Calculated properties

Formula; Symmetry; System; Method; Remark; Result; experiment
In3AlGa2As6; P31m; -; GGA-PBEsol; -; "elastic constant C44 25.92 GPa; Poisson's ratio (Hill average) 0.281; Vickers hardness (empirical estimate) 4.712 GPa; longitudinal speed of sound in a polycrystal 4.421 km/s; transverse speed of sound in a polycrystal 2.442 km/s; elastic Debye temperature 275.6 K"; -
Ni2PdPtFe4; Pmm2; under biaxial strain of -4.5% in the (100) plane; GGA-PBEsol; -; "density of states within about 0.2 eV of the Fermi level 0.860 states/eV per atom; spin polarisation near the Fermi level -48.70 %; largest spin moment on one atom 2.728 μB; energy relative to the unstrained cell 43.53 meV/atom; mean in-plane stress, positive in tension -13.50 GPa"; -
PbI2; P4_2/mnm; -; GGA-PBE; -; theoretical smallest direct gap 2.192 eV; PbI2 (P-3m1): band gap = 2.6 eV (300 K)
Sn2CuIn; P-6m2; -; GGA-PBE; -; "density 7.074 g/cm³; mean distance to the nearest neighbour 2.783 Å; lattice constant a 4.350 Å; lattice constant c 11.91 Å; mean distance from the In site to its 8 nearest neighbours 3.130 Å"; -
Zr2SrBaO6; R3m; -; r²SCAN; -; volume 15 Å³/atom; -
Mg4GeSiO8; F-43m; -; rigid-ion Morse (force field); -; lowest optical phonon at the zone centre (negative if imaginary) 214.6 cm⁻¹; -
beta-MoB; Cmcm; 2.5 GPa; rSCAN; -; "density of states within about 0.2 eV of the Fermi level 0.418 states/eV per atom; mean Fermi velocity 6.094 10⁵ m/s"; -
ReCuS2Se2; P3m1; -; rev-vdW-DF2; -; energy of formation 0.0 eV/atom; -
Sr10Ge3Si3; F222; under biaxial strain of +3% in the (100) plane; GGA-PBEsol; -; volume 33 Å³/atom; -
W2SSe3; -; nanosheet; GGA-PBEsol; -; theoretical band gap 1.7 eV; -
Al2In2PAs3; R3m; under biaxial strain of -2.4% in the (11-20) plane; GGA-PBEsol; -; volume 19 Å³/atom; -
Mo2NbSc; P2/m; -; PET-MAD-S 1.6 (machine-learned potential); -; "shear modulus (Hill average) 63.46 GPa; Young's modulus (Hill average) 167.4 GPa; Poisson's ratio (Hill average) 0.319; longitudinal speed of sound in a polycrystal 5.497 km/s; transverse speed of sound in a polycrystal 2.836 km/s; elastic Debye temperature 365.2 K"; -
Nb2HfN3; P2/m; 15 GPa; GGA-PBE; -; density of states within about 0.4 eV of the Fermi level 0.391 states/eV per atom; -
Ru6YLaSi4; Pmmm; under biaxial strain of -2% in the (010) plane; GGA-PBEsol; -; "longest distance from Si to its first shell of neighbours 2.406 Å; strain normal to the (010) plane 1.896 %"; -
cubic RbPbI3; Pm-3m; -; GGA-PBE; -; theoretical smallest direct gap 1.174 eV; -
Ru2CaSrO6; Imm2; -; HSEsol; -; theoretical band gap 0.0 eV; -
zinc-blende ZnS; F-43m; -0.75% uniaxial strain along [111]; HSE06@PBE; -; theoretical band gap 3.4 eV; unstrained ZnS (F-43m): band gap = 3.7 eV (295 K, optical transmission)
NiPd2Co2Fe5; Amm2; under uniaxial strain of -1% in the [100] direction; MACE-MPA-0 (machine-learned potential); -; "energy relative to the unstrained cell 0.400 meV/atom; uniaxial stress, positive in tension -1.024 GPa"; -
Ge2SiC; P-6m2; -; rev-vdW-DF2; -; energy of formation 1.2 eV/atom; -
AuBr; P42/ncm; -4.5% uniaxial strain along [100]; PBE0@PBE; -; theoretical smallest direct gap 3.086 eV; -
NbHf5C6; C2/m; under biaxial strain of +2.4% in the (001) plane; r²SCAN; -; "lattice constant a 5.773 Å; lattice constant b 10.00 Å; lattice constant c 5.598 Å; density 11.57 g/cm³; mean distance to the nearest neighbour 2.314 Å; shortest distance from Hf to its first shell of neighbours 2.326 Å"; -
Sn2Si6C5Ge3; P3m1; -; vdW-DF-cx; doubtful: it includes the strain energy of another functional's geometry; energy of formation 0.3 eV/atom; -
ZrAl2SrO6; P4/mmm; -; rigid-ion Morse (force field); without LO-TO splitting; top optical phonon 885 cm-1; -
Mg2GeO4; P-3m1; under biaxial strain of +0.5% in the (0001) plane; GGA-PBE; doubtful; hole mass (harmonic mean over directions) 4.356 m_e; -
Mo3Ti3C4Si2; P3m1; under biaxial strain of +1.6% in the (0001) plane; GGA-PBEsol; -; "lattice constant a 3.088 Å; lattice constant c 17.24 Å; density 6.247 g/cm³; mean distance to the nearest neighbour 2.196 Å; shortest distance from Ti to its first shell of neighbours 2.095 Å; longest distance from Ti to its first shell of neighbours 2.193 Å"; -
Fe2B; I4/mcm; -; GGA-PBE; -; net moment 1.0 μB/atom; saturation moment per atom = 1.27 μB (0 K, absolute saturation)
SnSi3C2Ge2; P3m1; -; GFN1-xTB (tight binding); without LO-TO splitting; top optical phonon 731 cm-1; -
In3GaSe3S; P3m1; -; PBE+D3(BJ); -; "lattice constant a 3.919 Å; lattice constant c 16.28 Å; density 5.239 g/cm³; mean distance to the nearest neighbour 2.581 Å; shortest distance from S to its first shell of neighbours 2.544 Å; longest distance from S to its first shell of neighbours 2.544 Å"; -
SnO2; P3_221; -; revPBE; -; mean electron mass 0.40 m_e; SnO2 (P42/mnm): electron mass = 0.3 m_e (density-of-states)
In2SeS; -; sheet; HSE; -; theoretical smallest direct gap 2.805 eV; -
Re2SSe3; -; nanosheet; GGA-PBE; -; density of states within about 0.2 eV of the Fermi level 0.232 states/eV per atom; -
GeSi3O8; P312; P312-ordered, unlike-pair fraction 38%; r²SCAN; -; "density 2.452 g/cm³; mean distance to the nearest neighbour 1.623 Å; lattice constant a 5.054 Å; lattice constant c 17.44 Å"; -